{"compound": "Ti2MoS6", "system": "free-standing 2D crystal", "method": "WC", "remark": "doubtful: it includes the strain energy of another functional's geometry", "formation energy [eV/atom]": -1.1}
{"compound": "(110)-oriented Ti3Se4 surface", "space_group": "C2/m", "system": "13.3 Å film", "method": "PBEsol", "surface energy per unit area [J m⁻²]": 0.9}
{"compound": "(010)-oriented Pt6Ni5Si surface", "space_group": "Cmmm", "system": "11.5 Å film", "method": "PBEsol", "work function Φ [eV]": 5.4}
{"compound": "perovskite erbium chromite", "method": "HSE06", "largest on-site spin moment [Bohr magnetons]": 2.974, "observed": "ordered moment = 5.2 μB (orthorhombic perovskite, for Er, neutron diffraction)"}
{"compound": "Mn2CoAl", "space_group": "F-43m", "system": "point defect Si_Al, 1 in 8", "method": "r²SCAN+rVV10", "net magnetic moment of the simulation cell (spin only) [Bohr magnetons]": 65, "largest on-site spin moment [Bohr magnetons]": 3.694}
{"compound": "BaAgF6", "space_group": "R-3m", "system": "(11-20) surface, 11.3 Å film", "method": "r2SCAN", "work function Φ [eV]": 7.9}
{"compound": "YCu2P2", "space_group": "P4/nmm", "method": "PBEsol", "D(E) averaged from about 0.4 eV below to about 0.4 eV above EF [states/eV per atom]": 0.254}
{"compound": "1T-niobium diselenide", "system": "point defect Sr_Nb, 1 in 9", "method": "r2SCAN", "D(E) averaged from about 0.4 eV below to about 0.4 eV above EF [states/eV per atom]": 0.466}
{"compound": "Zr2PS2", "space_group": "R-3m", "system": "sheet, 2 layers", "method": "LDA", "D(E) averaged from about 0.2 eV below to about 0.2 eV above EF [states/eV per atom]": 0.397}
{"compound": "Nb2WReSe8", "space_group": "Pmm2", "system": "point defect v_Se^{×} (site 3 of 4), 24-atom cell, from the pure elements", "method": "r²SCAN+rVV10", "energy of formation [eV]": 3.2}
{"compound": "Yb2Sn", "space_group": "P63/mmc", "system": "point defect Xe_i^{×}, 36-atom cell", "method": "r²SCAN-L", "D(E) averaged from about 0.4 eV below to about 0.4 eV above EF [states/eV per atom]": 0.176}
{"compound": "Al5P4As", "space_group": "Cm", "system": "neutral P vacancy (site 3 of 4), 50-atom cell", "method": "HSE06", "theoretical largest energy gap near the Fermi level [eV]": 1.417, "theoretical energy gap between occupied and unoccupied states [eV]": 0.529, "net magnetic moment of the simulation cell (spin only) [Bohr magnetons]": 1, "largest on-site spin moment [Bohr magnetons]": 0.117}
{"compound": "Ca4CoNiO6", "space_group": "C2/m", "method": "PBEsol", "formation energy [eV/atom]": -2.4}
{"compound": "(110)-oriented half-Heusler TiRhSb surface", "system": "4.3 Å film", "method": "PBEsol", "surface energy per unit area [J m⁻²]": 1.7}
{"compound": "Mg3CdTe4", "space_group": "P-4m2", "system": "point defect I_Te (next to 2 Cd and 2 Mg), 1 in 16", "method": "SCAN+rVV10", "theoretical largest energy gap near the Fermi level [eV]": 2.077, "theoretical energy gap between occupied and unoccupied states [eV]": 0.000, "observed": "Mg3CdTe4 (alloy, F-43m): band gap = 2.8 eV (film)"}
{"compound": "Ba2TlNbO6", "space_group": "I4/m", "system": "point defect Hg_Tl, 1 in 4", "method": "N12", "remark": "doubtful: it includes the strain energy of another functional's geometry", "ΔE_sub [eV]": 2.1}